DFT results

formula & symmetry & theory & result & experimental value \\
\hline
tungsten sulfide selenide & #164 & DFT-HSE06 & calculated lowest direct bandgap 1.51 eV; calculated E$_g$^SOC 0.90 eV & WSeS (P3m1): optical gap 1.84 eV (film, 1 layer, photoluminescence band centre); WSeS (alloy, P63/mmc): optical gap 1.77 eV (1 layer, micro-photoluminescence peak) \\
LiSr$_2$Zn$_2$GaN$_4$ & #11 & DFT-HSE06 & calculated lowest direct bandgap 2.28 eV; calculated E$_g$^SOC 2.28 eV & - \\
Si$_5$O$_4$Se$_6$ & #20 & DFT-HSE06 & calculated lowest direct bandgap 3.48 eV; calculated E$_g$^SOC 3.46 eV & - \\
nitrosyl fluoride & #19 & DFT-HSE06 & calculated lowest direct bandgap 5.15 eV & - \\
CaTi(BO$_3$)$_2$ & #148 & DFT-HSE06 & calculated lowest direct bandgap 4.91 eV & - \\
bismuth sulphide & #165 & DFT-HSE06 & calculated lowest direct bandgap 1.41 eV & Bi2S3 (Pnma): smallest direct gap 1.7 eV (electrodeposited film) \\
Zn$_2$Fe$_3$RhO$_8$ & #166 & r2SCAN+U & calculated lowest direct bandgap 1.42 eV; calculated E$_g$^SOC 1.36 eV & - \\
Ca$_2$CdO$_3$ & #12 & DFT-HSE06 & calculated lowest direct bandgap 4.21 eV; calculated E$_g$^SOC 3.94 eV & - \\
BNT & #26 & DFT-HSE06 & calculated lowest direct bandgap 3.85 eV & Bi0.5Na0.5TiO3 (rhombohedral perovskite, R3c): band gap 3.07 eV (powder, UV-vis absorption) \\
KLaVO$_4$ & #129 & DFT-HSE06 & calculated lowest direct bandgap 3.12 eV & - \\
LiInSeS & #12 & DFT-HSE06 & calculated lowest direct bandgap 2.57 eV & - \\
PbZrO$_4$ & #65 & DFT-HSE06 & calculated lowest direct bandgap 2.45 eV & - \\